LiErO2 (P21/c): theory against experiment

Volume
- calculated, r2SCAN: 12.46 Å³/atom
- lab: 12.66 Å³/atom (diffraction)